Simulation summary

According to PET-OMAD-S (machine-learned potential), orthorhombic perovskite barium metaplumbate (-0.5% axial strain in the [100] direction) has a volume of 15.8 Å³/atom. Experiment gives unstrained BaPbO3 (Imma) a volume of 15.44 Å³/atom (diffraction).
At the non-SCC DFTB (tight binding) level, orthorhombic tridymite (silica) [C222<sub>1</sub>] (+1% isotropic strain within the (001) plane) shows a volume of 14.2 Å³/atom. In experiments on unstrained SiO2 (C2221), the volume is 15.08 Å³/atom (diffraction).
According to PET-MAD-S 1.6+D3(BJ) (machine-learned potential), cristobalite-type boron arsenate [I-4] has a volume of 11.3 Å³/atom. Experiment gives it a volume of 11.26 Å³/atom (diffraction).
According to PBEsol, ordered Sc<sub>0.625</sub>Al<sub>0.375</sub>N [P-6m2] (P-6m2 ordering, 25% unlike pairs) has a volume of 12.0 Å³/atom.
According to PBE, ordered CuGa<sub>0.5</sub>Al<sub>0.5</sub>S<sub>2</sub> [I-4] has a volume of 19.0 Å³/atom.
According to MACE-MPA-0 (machine-learned potential), scandium copper indium oxide (ScCu<sub>3</sub>In<sub>2</sub>O<sub>6</sub>) [C2/m] (-1.2% isotropic strain within the (001) plane) has a volume of 13.7 Å³/atom.
According to PET-MAD-S 1.6 (machine-learned potential), cadmium arsenide (CdAs) [Pbca] has a volume of 23.9 Å³/atom.
At the PBE+D3(BJ) level, PbZnI4 [P3m1] (+2.4% biaxial strain in the (0001) plane) shows a volume of 37.1 Å³/atom.